Simulation summary

ordered W0.5Mo0.5N (P-3m1), at p = 8 GPa by AM05 => theoretical band gap 0.00 eV
chromite (FeCr2O4) by PBEsol (remark: doubtful) => density of states within about 0.4 eV of the Fermi level 0.451 states/eV per atom, spin polarisation near the Fermi level 85.59 %
KYS2 (R-3m) by PET-MAD-S 1.6 (machine-learned potential) => elastic constant C44 29.39 GPa, Poisson's ratio (Hill average) 0.223, longitudinal speed of sound in a polycrystal 5.350 km/s, transverse speed of sound in a polycrystal 3.193 km/s, elastic Debye temperature 355.6 K
In2AlN3 (Cmc21) by HSE06@PBE => theoretical band gap 1.45 eV
HgTi3 (Pm-3m) by SCAN => volume 17.1 Å³ per atom [measured: volume = 18.07 Å³/atom (diffraction)]
B20 CoSi (P213) by rev-vdW-DF2 => volume 10.8 Å³ per atom
SnCdSTe (R3m) by LDA (remark: doubtful) => density of states within about 0.2 eV of the Fermi level 0.122 states/eV per atom
Ba4HfZrTi2O12 (Amm2), -1% biaxial strain in the (100) plane by PBE => mean electron effective mass 0.78 electron masses
AlH3 (Pnnm), +1% uniaxial strain along [100] by PBEsol (remark: without LO-TO splitting) => highest zone-center phonon frequency 1993 cm⁻¹
InScAsCl (R3m), at the lattice parameters of InGaAsCl by r²SCAN (remark: doubtful) => hole mass (harmonic mean over directions) 2.374 m_e
ZrSnS4, two-dimensional structure by HSE06 => electron affinity 5.99 eV
HfZr4CN4 (R3m) by PET-MAD-S 1.6 (machine-learned potential) (remark: without LO-TO splitting) => highest zone-center phonon frequency 551 cm⁻¹
MoAg (P-6m2), at the lattice parameters of CoAg by LDA => density of states within about 0.2 eV of the Fermi level 0.659 states/eV per atom, mean Fermi velocity 6.231 10⁵ m/s
ThCr2Si2-type BaRu2As2, -2.25% biaxial strain parallel to (001), zero out-of-plane strain by PBE => mean distance to the nearest neighbour 2.617 Å, shortest distance from Ba to its first shell of neighbours 3.413 Å, longest distance from Ba to its first shell of neighbours 4.365 Å
GePbC2 (R3m) by PBE => formation energy 0.94 eV per atom
PtNiSi2 (P21), biaxially strained by +2% in the (001) plane by PBEsol => longest distance from Pt to its first shell of neighbours 2.874 Å, strain normal to the (001) plane -2.774 %
InB2N2Sb (P3m1), at p = 6 GPa by r²SCAN+D3(BJ) => lattice constant a 2.761 Å, lattice constant c 10.42 Å, density 6.907 g/cm³, mean distance to the nearest neighbour 1.858 Å, shortest distance from N to its first shell of neighbours 1.607 Å, longest distance from N to its first shell of neighbours 1.652 Å
TaNbC (P3m1) by PBEsol (remark: doubtful: the k-mesh, or the interpolation on it, may be too coarse) => density of states within about 0.2 eV of the Fermi level 0.288 states/eV per atom
ordered ZnIn0.5Al1.5O4 (Cm) by PBEsol (remark: doubtful: it includes the strain energy of another functional's geometry) => formation energy -2.29 eV per atom
2H-WSSe by PBE+D3(BJ) => density 8.797 g/cm³, mean distance to the nearest neighbour 2.451 Å, lattice constant a 3.215 Å, lattice constant c 12.44 Å, mean distance from the W site to its 6 nearest neighbours 2.471 Å
InGaO3 (Cm) by PBEsol => hole mass (harmonic mean over directions) 1.880 m_e
sodium bismuth sulfide (I41/amd) by HSE06+D3(BJ) => theoretical smallest direct gap 1.326 eV [measured: NaBiS2 (alloy, Fm-3m): band gap = 1.4 eV (nanostructure, optical absorption)]
V2GaO4 (Fd-3m), biaxially strained by -2% in the (110) plane by PET-MAD-S 1.6 (machine-learned potential) => volume 9.9 Å³ per atom
lanthanum scandate (P3m1) by SevenNet-0+D3(BJ) (machine-learned potential) => lowest optical phonon at the zone centre (negative if imaginary) 123.0 cm⁻¹
CsSnClI2 (P4/mmm), at p = 2 GPa by PBE => change in volume -8.812 %
cuprite (copper(I) oxide), strained +1.5% in shear between [001] and [110] by rigid-ion Morse (force field) (remark: without LO-TO splitting) => highest zone-center phonon frequency 708 cm⁻¹ [measured: unstrained Cu2O (Pn-3m): highest zone-centre phonon = 79 meV (Γ4- (Γ15-) mode)]
TiSiC2 (P63mc) by PET-OMat-S+D3(BJ) (machine-learned potential) => volume 11.6 Å³ per atom
columbite calcium metaniobate, biaxially strained by +1.5% in the (001) plane by LDA => lattice constant a 15.07 Å, lattice constant b 5.723 Å, lattice constant c 5.097 Å, density 4.863 g/cm³, mean distance to the nearest neighbour 1.907 Å, shortest distance from O to its first shell of neighbours 1.787 Å [measured: CaNb2O6 (Pbcn): a = 14.981, b = 5.749, c = 5.224 Å (powder, X-ray diffraction, on the paper's own axes); unstrained CaNb2O6 (Pbcn): density = 4.72 g/cm³]
SiPBr (Ima2), +1% strain applied along the [001] axis by LDA (remark: doubtful: it relaxed to a cell whose proportions differ from the given one's by over 8%) => volume 24.5 Å³ per atom
GaAl4BN6 (Cm), at p = 6 GPa by PBE => hole mass (harmonic mean over directions) 0.819 m_e
beryllia (Fm-3m) by MACE-MPA-0 (machine-learned potential) => energy relative to the P42/mnm structure 497.2 meV/atom
ScNbVMo (Pm), +2.25% uniaxial strain along [100] by r²SCAN+rVV10 => density of states within about 0.2 eV of the Fermi level 1.184 states/eV per atom, mean Fermi velocity 2.932 10⁵ m/s